DFT results

formula	symmetry	case	measured	method	remark	average volume per atom [A^3/atom]
TaRu5	P4/mmm	-	-	r2SCAN meta-GGA	-	14
V5RhAl2	P-4m2	-	-	r2SCAN meta-GGA	-	13
Ba2IrZnO6	Fm-3m	-	-	r2SCAN meta-GGA	not the ground state	13
ScTaO4	Cmmm	-	-	DFT (PBEsol)	-	12
Co2Si	P-62m	-	Co2Si (Pnma): volume = 10.89 Å³/atom (diffraction)	DFT (PBEsol)	-	11
2H-WSe2	-	+1.5% (0001) biaxial strain	unstrained WSe2 (P63/mmc): volume = 20.15 Å³/atom (diffraction)	rev-vdW-DF2	-	21
SrAg2PbCl6	R-3	ε_[1-100] = +1.5%, uniaxial	-	r2SCAN+rVV10	-	28
Zr2S	P63/mmc	ε_[0001] = -0.75%, uniaxial	-	HSEsol	-	20